{"formula": "orthorhombic SnHfO4", "sg": "#30", "xc": "PBEsol", "enthalpy of formation [eV atom⁻¹]": -2.7}
{"formula": "monoclinic GaMnTe2I", "sg": "#10", "xc": "r2SCAN", "mean atomic volume [Å³ per atom]": 32}
{"formula": "2H delafossite copper indium oxide", "experimental value": "CuInO2 (R-3m): volume 13.60 Å³/atom (diffraction)", "xc": "PBEsol", "mean atomic volume [Å³ per atom]": 14}
{"formula": "CdScInO4", "sg": "R3m", "case": "+1.5% uniaxial strain along [0001]", "xc": "PBE0", "calculated minimum direct band gap [eV]": 3.219}
{"formula": "rhombohedral Al3Co3NbTi", "sg": "#166", "xc": "SCAN", "remark": "doubtful: it includes the strain energy of another functional's geometry", "enthalpy of formation [eV atom⁻¹]": -0.2}
{"formula": "3C-silicon carbide", "sg": "#216", "experimental value": "volume 10.35 Å³/atom (diffraction)", "xc": "rSCAN", "mean atomic volume [Å³ per atom]": 10}
{"formula": "cubic Co2ZnGe", "sg": "#225", "case": "pressure: 8 GPa", "xc": "PBEsol", "N(E) within ~0.2 eV of EF [states/eV per atom]": 0.736, "average band velocity magnitude at EF [10⁵ m/s]": 2.611}
{"formula": "orthorhombic VTaO4", "sg": "#65", "case": "ferromagnetic", "xc": "revPBE", "remark": "doubtful: it includes the strain energy of another functional's geometry", "enthalpy of formation [eV atom⁻¹]": -2.4}
{"formula": "monoclinic AlB2N3", "sg": "#8", "case": "(001) in-plane biaxial strain of +2.4%, no out-of-plane cell relaxation", "xc": "rev-vdW-DF2", "calculated minimum direct band gap [eV]": 3.320}
{"formula": "monoclinic PdTeSe", "sg": "#14", "case": "uniaxial strain ∥ [001]: +0.8%", "xc": "SevenNet-0 (machine-learned potential)", "remark": "doubtful: this method may have relaxed the cell to another structure than the given one", "mean atomic volume [Å³ per atom]": 23}
{"formula": "MgS", "sg": "P63mc", "case": "-2% biaxial strain in the (0001) plane", "xc": "B3LYP", "calculated energy band gap [eV]": 5.1}
{"formula": "orthorhombic SnRu2Ba3O9", "sg": "#65", "xc": "PBE", "remark": "doubtful", "max. atomic spin moment ms [Bohr magnetons]": 1.133}
{"formula": "monoclinic Ta2HfC3", "sg": "#12", "case": "uniaxial strain ∥ [010]: -3%", "xc": "PBEsol", "N(E) within ~0.4 eV of EF [states/eV per atom]": 0.270}
{"formula": "orthorhombic PtTiSi", "sg": "#62", "case": "-1.5% (001) biaxial strain", "xc": "PBEsol", "mean atomic volume [Å³ per atom]": 14}
{"formula": "tetragonal Mo4Ru2NbHf", "sg": "#123", "xc": "SevenNet-0 (machine-learned potential)", "Hill-averaged shear modulus GH [GPa]": 21.58, "Hill Young's modulus EH [GPa]": 62.79, "elastic tensor component C11 [GPa]": 278.2, "elastic tensor component C12 [GPa]": 188.7, "elastic tensor component C13 [GPa]": 224.8, "elastic tensor component C33 [GPa]": 244.0}
{"formula": "orthorhombic Sn2Au3Co3", "sg": "#38", "xc": "r2SCAN+rVV10", "remark": "doubtful: it includes the strain energy of another functional's geometry", "enthalpy of formation [eV atom⁻¹]": 0.2}
{"formula": "FePtPdNi", "sg": "Pmm2", "case": "+2.4% biaxial strain in the (001) plane", "xc": "EAM (force field)", "strain energy [meV per atom]": 5.737, "average of the two in-plane principal stresses (tension taken as positive) [GPa]": 2.672}
{"formula": "hexagonal SnGe", "sg": "#186", "xc": "PBE", "mean atomic volume [Å³ per atom]": 30}
{"formula": "AgLi3Se2", "sg": "Cmme", "xc": "PBEsol", "remark": "doubtful", "orientationally averaged effective hole mass (harmonic average) [m₀]": 2.297}
{"formula": "orthorhombic RuAs2 (ruthenium diarsenide)", "sg": "#58", "case": "fixed RuP2 cell", "experimental value": "unstrained RuAs2 (Pnnm): band gap 0.8 eV", "xc": "HSE06", "calculated energy band gap [eV]": 0.9}
{"formula": "monoclinic Cd6S3Se2Te", "sg": "#8", "case": "uniaxial strain ∥ [001]: -1%", "xc": "PET-OMat-S (machine-learned potential)", "mean atomic volume [Å³ per atom]": 29}
{"formula": "cubic CoFe15", "sg": "#221", "xc": "PBEsol", "length of lattice vector a [Å]": 5.604, "mass density [g cm⁻³]": 8.461, "mean NN distance [Å]": 2.426}
{"formula": "trigonal MoTiZrN3", "sg": "#156", "xc": "LDA", "N(E) within ~0.2 eV of EF [states/eV per atom]": 0.489}
{"formula": "orthorhombic Sn2Pb6Se3Te5", "sg": "#38", "xc": "GFN1-xTB (tight binding)", "lowest optical phonon frequency at Γ (imaginary shown as negative) [1/cm]": -55.22}